compound & symmetry & case & method & remark & top zone-centre optical mode [cm-1] & measured \\
\hline
HfO2 & P42/nmc & at 12 GPa & DFT-PBEsol & without LO-TO splitting & 710 & HfO2 (P21/c) at ambient pressure: highest zone-centre phonon = 773 cm⁻¹ (Raman scattering) \\
TaW & Cmmm, No. 65 & +3% [100] uniaxial strain & DFT-r2SCAN & without LO-TO splitting & 188 & - \\
ordered LiMg$_{0.5}$Hg$_{0.5}$ & Fm$\bar{3}$m, No. 225 & - & DFT-PBEsol & without LO-TO splitting & 415 & - \\
TiSiO$_{4}$ & F$\bar{4}$3m, No. 216 & - & DFT-PBEsol & without LO-TO splitting & 1071 & - \\
TiTaCo$_{2}$ & P4/mmm, No. 123 & - & PET-OMat-S (machine-learned potential) & without LO-TO splitting & 270 & - \\
Mg4Se3Te & P3m1 & -0.8% uniaxial strain along [1-100] & DFT-PBEsol & without LO-TO splitting & 317 & - \\
L12 Pt3Ag & Pm-3m & - & PET-OMat-S (machine-learned potential) & without LO-TO splitting & 186 & - \\
ordered Cd$_{0.5}$Zn$_{0.5}$Te & R3m, No. 160 & - & Stillinger-Weber (force field) & without LO-TO splitting & 265 & - \\